Simulation summary

wurtzite MgO (P63mc) by DFT-r2SCAN -> computed smallest valence-to-conduction band gap at the same k-point 4.236 eV [experimental value: MgO (Fm-3m): band gap = 7.8 eV]
ordered Sn1.5Ge1.5N4 (Pm), under biaxial strain of -3% in the (001) plane, other dimensions fixed by DFT-PBEsol (remark: doubtful) -> orientationally averaged effective hole mass (harmonic average) 1.801 mₑ
calcite-type InBO3 (R-3c), -4.5% biaxial strain in the (10-10) plane by DFT-r2SCAN -> conduction-band effective mass 0.45 mₑ
PdBr2 (R-3m), at the lattice parameters of NiBr2 by LDA (VWN) -> electronic density of states near the Fermi level (within about 0.2 eV) 1.635 states/eV per atom, mean carrier speed at the Fermi energy 2.406 10⁵ m/s